Crystal & Symmetry & Case & Theory & Remark & Result & observed \\
\hline
MgPt3O6 & Cmmm & sodium-on-magnesium substitution, site fraction 1/6 & r2SCAN-L & - & calculated widest gap near the Fermi level 0.713 eV; calculated gap between filled and empty levels 0.000 eV & - \\
Sr3Sn2O7 & Cmcm & Si substituting for Sn, 25% Si & DD-r2SCANH & - & calculated widest gap near the Fermi level 5.502 eV; calculated gap between filled and empty levels 5.502 eV & - \\
Si3Ge2Sn & Pmm2 & antimony-on-tin substitution (site 1 of 2), site fraction 1/4 & HSE06 & - & calculated widest gap near the Fermi level 0.553 eV; calculated gap between filled and empty levels 0.000 eV & - \\
Sr3Ga3Ge2TaO14 & P321 & - & LMBJ & - & calculated widest gap near the Fermi level 5.879 eV; calculated gap between filled and empty levels 5.879 eV & - \\
ordered Ga0.75Al0.25P0.5As0.5 & Pm & - & r2SCAN & - & calculated widest gap near the Fermi level 1.654 eV; calculated gap between filled and empty levels 1.654 eV & - \\
HgAl2SeTe3 & P1 & - & HSE06 & - & calculated widest gap near the Fermi level 1.964 eV; calculated gap between filled and empty levels 1.964 eV & - \\
LiCuIn2Se4 & I-42m & tin-on-indium substitution, site fraction 1/8 & r2SCAN & - & calculated widest gap near the Fermi level 0.292 eV; calculated gap between filled and empty levels 0.000 eV & undoped LiCuIn2Se4 (alloy, I-42d): band gap = 1.5 eV \\
TiMoSTe3 & P3m1 & neutral Te interstitial, 54-atom cell & r2SCANh & - & calculated widest gap near the Fermi level 0.490 eV; calculated gap between filled and empty levels 0.490 eV & - \\
ordered GaTe0.5S0.5 & Cm & - & rMS-RPBEl & - & calculated widest gap near the Fermi level 1.471 eV; calculated gap between filled and empty levels 1.471 eV & - \\
RbAuHgS2 & P-1 & nitrogen-on-sulfur substitution, site fraction 1/12 & r2SCAN & - & calculated widest gap near the Fermi level 0.973 eV; calculated gap between filled and empty levels 0.747 eV & - \\
Cu2CdSnTe4 & I-42m & - & HSE12s & doubtful & calculated widest gap near the Fermi level 0.883 eV & - \\
perovskite yttrium scandate & - & iron-on-scandium substitution, 12.5% Fe-doped & HSEsol & - & calculated widest gap near the Fermi level 3.782 eV; calculated gap between filled and empty levels 3.782 eV; net spin moment of the cell 5 μB; largest spin moment on one atom 4.151 μB & YScO3 (amorphous): band gap = 6.0 eV (film) \\
ordered GeS0.375Se0.625 & P1 & neutral sulfur-on-selenium antisite defect (site 3 of 4), 32-site supercell & evGW0@r2SCAN & - & calculated widest gap near the Fermi level 1.528 eV; calculated gap between filled and empty levels 1.528 eV & - \\
In2AlBP4 & Amm2 & Pb substituting for Al, 1 in 4 & HSE06 & - & calculated widest gap near the Fermi level 0.307 eV; calculated gap between filled and empty levels 0.000 eV & - \\
MgCd6Se6Te & R3m & - & HISS & - & calculated widest gap near the Fermi level 1.751 eV; calculated gap between filled and empty levels 1.751 eV & - \\
monoclinic Ba2BiTaO6 & - & chromium-on-bismuth substitution, site fraction 1/4 & HSE06 & - & calculated widest gap near the Fermi level 2.645 eV; calculated gap between filled and empty levels 2.645 eV; net spin moment of the cell 3 μB; largest spin moment on one atom 2.607 μB & Ba2BiTaO6 (R-3): band gap = 3.2 eV (film, 40 nm, optical absorption) \\
HP3-silicon disulfide & - & iridium-on-silicon substitution, site fraction 1/8 & DD-r2SCANH & - & calculated widest gap near the Fermi level 1.281 eV; net spin moment of the cell 1 μB; largest spin moment on one atom 0.566 μB & - \\
Rb2GeAs2 & Ibam & neutral missing arsenic atom, 30-site supercell & HSE06 & - & calculated widest gap near the Fermi level 0.807 eV; calculated gap between filled and empty levels 0.807 eV; net spin moment of the cell 1 μB; largest spin moment on one atom 0.176 μB & - \\
SrZnF4 & C2/c & lutetium-on-strontium substitution, site fraction 1/4 & PBEsol & doubtful: the moment doesn't fit the electron count, so bands are partly filled on this k-mesh & calculated widest gap near the Fermi level 4.050 eV; calculated gap between filled and empty levels 0.000 eV & - \\
monoclinic Cu2SiS3 & Cc & - & HSE06 & - & calculated widest gap near the Fermi level 2.517 eV; calculated gap between filled and empty levels 2.517 eV & band gap = 2.56 eV (powder) \\
wurtzite BeO & P63mc & Ge substituting for O, 1 in 24 & HSE12 & - & calculated widest gap near the Fermi level 3.883 eV; calculated gap between filled and empty levels 2.257 eV; net spin moment of the cell 2 μB; largest spin moment on one atom 0.783 μB & undoped BeO (wurtzite, P63mc): band gap = 10.5 eV (approximate value) \\
CsGeBrI2 & P1 & selenium-on-iodine substitution, site fraction 1/14 & HSE06 & - & calculated widest gap near the Fermi level 1.266 eV; calculated gap between filled and empty levels 0.000 eV & - \\
α-CaB2H8 & Fddd & neutral H vacancy (site 1 of 2), 44-atom cell & HSE06 & - & calculated widest gap near the Fermi level 2.930 eV; calculated gap between filled and empty levels 2.582 eV; net spin moment of the cell 1 μB & - \\
ordered K0.5Na0.5TlBr2 & P2/m & lead-on-thallium substitution (site 1 of 2), site fraction 1/8 & HSE06 & - & calculated widest gap near the Fermi level 2.057 eV; calculated gap between filled and empty levels 1.049 eV; net spin moment of the cell 1 μB; largest spin moment on one atom 0.278 μB & - \\